Task: estimate the GGA-PBE result for HgIn (R-3m, no. 166).
Answer: volume 27.4 Å³/atom
As measured, HgIn (R-3m) has a volume of 24.34 Å³/atom (diffraction).

Q: What does r²SCAN give for Ni2InGa2 (P-3m1, no. 164)?
A: The volume is 14.9 Å³/atom.

Task: estimate the r²SCAN result for PdGa5 (I4/mcm, no. 140).
Answer: volume 17.1 Å³/atom
Experimentally, it has a volume of 17.33 Å³/atom (diffraction).

Q: What does r²SCAN give for LiPtInGa (F-43m, no. 216)?
A: The volume is 16.0 Å³/atom.